Task: estimate the DFT-HSE06 result for a Sn2Pb2SeTe3(010) slab in C2/m (t_film = 4.4 Å).
Answer: ionization potential 4.86 eV

Q: What does r²SCAN+D3(BJ)-ATM give for the (010) surface of HgZnS2 in Pmc21 (13.8 Å film)?
A: The ionization potential is 5.89 eV.

Q: What does HSE12 give for a LaCaPTe(11-20) slab in R3m (t_film = 6.5 Å)?
A: The ionization potential is 4.12 eV.

Task: estimate the TASK result for an AcBr2I(100) slab in Cmcm (t_film = 9.6 Å).
Answer: ionization potential 6.24 eV

Q: What does r²SCAN+D3(BJ) give for a two-dimensional (2D) nanosheet of AlSCl in P3m1 (thickness 1 layer) (remark: doubtful)?
A: The ionization potential is 8.17 eV.

Task: estimate the DFT-r2SCAN result for an AlGa3PAs3(11-20) slab in P3m1 (t_film = 4.0 Å).
Answer: ionization potential 5.86 eV

Q: What does DFT (LDA) give for a BiNa2Cs(110) slab in Fm-3m (t_film = 11.5 Å)?
A: The ionization potential is 2.72 eV.

Q: What does DFT (LDA) give for an AlHg2AgS4(100) slab in I-42m (t_film = 8.6 Å)?
A: The ionization potential is 6.22 eV.

Task: estimate the DFT-r2SCAN result for Br substituting for Cl in a sheet of CdClI (1 in 12).
Answer: ionization potential 6.77 eV

Q: What does optB88-vdW give for a sheet of MgTeMoO6 in P21212 (2 layers)?
A: The ionization potential is 8.14 eV.

Task: estimate the DFT-r2SCAN result for an IrScO4(001) slab in P2_1/c (t_film = 7.0 Å).
Answer: ionization potential 5.84 eV

In experiments on CeO2 (Fm-3m), the ionisation energy is 7.7 eV (film, (111) face, photoelectron spectroscopy).
Task: estimate the DFT-HSE06 result for the (111) surface plane of ceria (CeO2) (t_film = 15.6 Å).
Answer: ionization potential 7.25 eV

Task: estimate the DFT-PBEsol result for a Zn2Be2MgS5(11-20) slab in R3m (t_film = 3.7 Å).
Answer: ionization potential 6.47 eV

Q: What does HISS give for a two-dimensional (2D) nanosheet of In2SSe2 in C2/m (2L)?
A: The ionization potential is 7.03 eV.

Q: What does PBE0@PBE give for a SnHfSr2O6(100) slab in I4/m (t_film = 5.7 Å)?
A: The ionization potential is 7.00 eV.

Task: estimate the DFT (LDA) result for a Sn2Pb3SSe4(100) slab in I4/mmm (t_film = 4.2 Å).
Answer: ionization potential 4.93 eV